Computed values

r2SCAN+rVV10 predicts that CoPt2IrTe6 (P2/m) (spin polarisation off) has an average volume per atom of 23.3 Å³ per atom. HSEsol gives In3MoO6 (R3) an average volume per atom of 12.2 Å³ per atom. r2SCAN+rVV10 gives PtTiTe3 (R3m) an average volume per atom of 25.2 Å³ per atom. r²SCAN predicts that MgTi3C2N2 (R-3m) has an average volume per atom of 10.0 Å³ per atom. r2SCAN+rVV10 gives BiGa3O6 (P2_1/c) an average volume per atom of 11.0 Å³ per atom. r2SCAN+U+rVV10 gives Tl4BaCu3O6 (C2/m) an average volume per atom of 20.1 Å³ per atom. r²SCAN predicts that Ti8Co2CuC8 (P4/nmm) has an average volume per atom of 10.4 Å³ per atom. r2SCAN+U predicts that SrCr2ReO6 (R-3) has an average volume per atom of 13.6 Å³ per atom. r2SCAN+U gives NiCoIr2O6 (P1) an average volume per atom of 10.5 Å³ per atom. r2SCAN+rVV10 predicts that IrWO5 (Pmmm) has an average volume per atom of 12.1 Å³ per atom. HSE06+D3 gives CoMoF7 (Imma) an average volume per atom of 15.2 Å³ per atom. r²SCAN gives BeBP3 (I41md) an average volume per atom of 13.9 Å³ per atom. r2SCAN+rVV10 predicts that Ni3Ga2Sb4 (I-42m) has an average volume per atom of 19.8 Å³ per atom. r²SCAN predicts that LaSc2N3 (P3) has an average volume per atom of 14.0 Å³ per atom. GGA-PBEsol predicts that SrC2 (P2) has an average volume per atom of 16.6 Å³ per atom. In the lab, SrC2 (I4/mmm) shows a volume of 19.09 Å³/atom (diffraction). r²SCAN predicts that Ca5GeP2 (P6_3/mmc) has an average volume per atom of 28.5 Å³ per atom. r²SCAN predicts that ordered Ba0.5Ca0.5Ga2O4 (Imm2) has an average volume per atom of 14.0 Å³ per atom. As measured, it has a volume of 14.01 Å³/atom (293 K, diffraction). r²SCAN gives Ta3Ni2Ga (C2/m) an average volume per atom of 14.5 Å³ per atom. r²SCAN gives Y2ZnRuO6 (P2_1/c) an average volume per atom of 12.6 Å³ per atom. r²SCAN gives Nb3Mn2FeC (Fd-3m) an average volume per atom of 13.8 Å³ per atom. r2SCAN+rVV10 predicts that AgSi3As5 (C222_1) has an average volume per atom of 21.8 Å³ per atom. r²SCAN gives Co3C2 (C2/m) an average volume per atom of 9.9 Å³ per atom. r²SCAN predicts that ScZn4Ge2 (Pnma) has an average volume per atom of 17.1 Å³ per atom. r2SCAN+rVV10 predicts that Mo3S7 (P-1) has an average volume per atom of 19.4 Å³ per atom. r²SCAN predicts that Nd2PdPb (Pmn21) has an average volume per atom of 28.1 Å³ per atom. r2SCAN+rVV10 gives Cd3SnP2S2 (P-4m2) an average volume per atom of 25.1 Å³ per atom. r2SCAN+rVV10 predicts that ZnSnN2 (P3m1) has an average volume per atom of 12.1 Å³ per atom. r²SCAN predicts that Sr2Mg3O5 (C2/m) has an average volume per atom of 12.6 Å³ per atom. r²SCAN gives Fe6Al2C (I4/mmm) an average volume per atom of 11.4 Å³ per atom. r2SCAN+rVV10 gives ZnGa2SiS6 (P2) an average volume per atom of 20.8 Å³ per atom. r2SCAN+rVV10 predicts that Ni2Cr2Se5 (C2/m) has an average volume per atom of 18.1 Å³ per atom. r²SCAN predicts that Sr2FeAuS4 (Pmm2) has an average volume per atom of 25.8 Å³ per atom.